Computed values

| Compound | Symmetry | System | Functional | Remark | Result | measured |
|---|---|---|---|---|---|---|
| 1T-PdSe2 | - | - | rVV10 | - | density of states within about 0.2 eV of the Fermi level 0.437 states/eV per atom; mean Fermi velocity 5.370 10⁵ m/s | - |
| RbScSbH | P3m1 | - | SevenNet-0+D3(BJ) (machine-learned potential) | - | shear modulus (Hill average) 7.26 GPa; Young's modulus (Hill average) 19.62 GPa; elastic constant C11 43.91 GPa; elastic constant C12 29.00 GPa; elastic constant C13 15.32 GPa; elastic constant C33 19.52 GPa | - |
| NiBiIn4 | P4/mmm, tetragonal | - | DFT-r2SCAN | - | density of states within about 0.2 eV of the Fermi level 0.395 states/eV per atom | - |
| Na3NbS2Se2 | Fmm2, orthorhombic | - | PET-OMAD-S (machine-learned potential) | - | volume 23.8 Å³ per atom | - |
| GdNi2B2C | I4/mmm | - | DFT-HSE06 | - | lowest optical phonon at the zone centre (negative if imaginary) 110.5 cm⁻¹ | - |
| Sr2Fe3O5 | Cmmm, orthorhombic | - | DFT-HSE06 | doubtful | calculated band gap 1.10 eV | - |
| CrVO4-type InPO4 | - | - | DFT-PBEsol | - | elastic Debye temperature 482.4 K | - |
| Rb2LiSb | F-43m | - | GW (G0W0 from HSE06) | - | calculated band gap 1.90 eV | - |
| ZrAl2 | P6/mmm, hexagonal | - | DFT-HSE06 | without LO-TO splitting | highest zone-center phonon 410 cm⁻¹ | - |
| KCoO2 | P4/nmm | -2% biaxial strain in the (001) plane | DFT-r2SCAN | not the ground state | lowest optical phonon at the zone centre (negative if imaginary) 101.0 cm⁻¹ | - |
| B2AlP2As | I-4m2, tetragonal | - | PET-OMat-S (machine-learned potential) | - | formation energy -0.18 eV per atom | - |
| YSc4InN6 | P3m1 | - | PET-OMAD-S (machine-learned potential) | without LO-TO splitting | highest zone-center phonon 635 cm⁻¹ | - |
| 1T-TaSe2 | P-3m1, trigonal | - | HSE06+D3(BJ) | - | volume 20.2 Å³ per atom | TaSe2 (P63/mmc): volume = 21.75 Å³/atom (diffraction) |
| InSe | C2/m, monoclinic | -0.75% biaxial strain in the (100) plane | r²SCAN+D3(BJ) | doubtful: it relaxed to a cell whose proportions differ from the given one's by over 8% | energy relative to the unstrained cell 0.526 meV/atom; mean in-plane stress, positive in tension -0.425 GPa | - |
| Ba2F5 | Ibam, orthorhombic | - | AM05 | - | density of states within about 0.4 eV of the Fermi level 1.067 states/eV per atom | - |
| TiSe | P6_3/mmc, hexagonal | +1% uniaxial strain along [0001], other dimensions held | DFT (LDA) | - | density of states within about 0.2 eV of the Fermi level 0.577 states/eV per atom; mean Fermi velocity 2.488 10⁵ m/s; energy relative to the unstrained cell 1.282 meV/atom; uniaxial stress, positive in tension 2.650 GPa | - |
| rock-salt AgCl | Fm-3m, cubic | - | GW (G0W0 from PBE) | - | calculated band gap 2.23 eV | band gap = 3.2 eV (indirect) |
| Sb4SSe3Te2 | R3m, rhombohedral | - | EV93 | - | electron effective mass 0.22 electron masses | - |
| MnRhPtAl | F-43m, cubic | - | MS0 | - | formation energy -0.90 eV per atom | - |
| YZn3Ru2 | Cmmm | - | r²SCAN+rVV10 | - | volume 16.2 Å³ per atom | - |
| YAu | Cmcm, orthorhombic | - | DFT-HSE06 | - | lowest optical phonon at the zone centre (negative if imaginary) 71.20 cm⁻¹ | - |
| ordered Co5Si0.5Ge0.5 | Imm2, orthorhombic | - | DFT-PBEsol | doubtful: it relaxed to a cell whose proportions differ from the given one's by over 8% | energy of mixing from Co5Si and Co5Ge in the P-62m structure 0.071 meV/atom; Poisson's ratio (Hill average) 0.321; longitudinal speed of sound in a polycrystal 6.214 km/s; transverse speed of sound in a polycrystal 3.189 km/s; elastic Debye temperature 485.2 K | - |
| CdZn6S7 | R3m, rhombohedral | - | PET-OMat-S (machine-learned potential) | - | volume 21.0 Å³ per atom | - |
| BaNa2Y | P4/mmm, tetragonal | on the lattice of BaCa2Y | DFT-HSE06 | - | lowest optical phonon at the zone centre (negative if imaginary) 40.39 cm⁻¹ | - |